Calculated properties

* AlGaInN3 (No. 156), neutral point defect V(N) (next to 3 Ga and 1 In), 24-atom host supercell, chemical potentials taken from the elemental phases: r2SCAN+rVV10 (remark: doubtful: it includes the strain energy of another functional's geometry) formation energy E_f 3.28 eV
* InP (indium(III) phosphide), (1 1 0)-oriented surface, 6.2 Å slab: PBE+D3(BJ) electron affinity 4.34 eV [observed: electron affinity 4.4 eV ((110) face, derived from the photoelectric threshold)]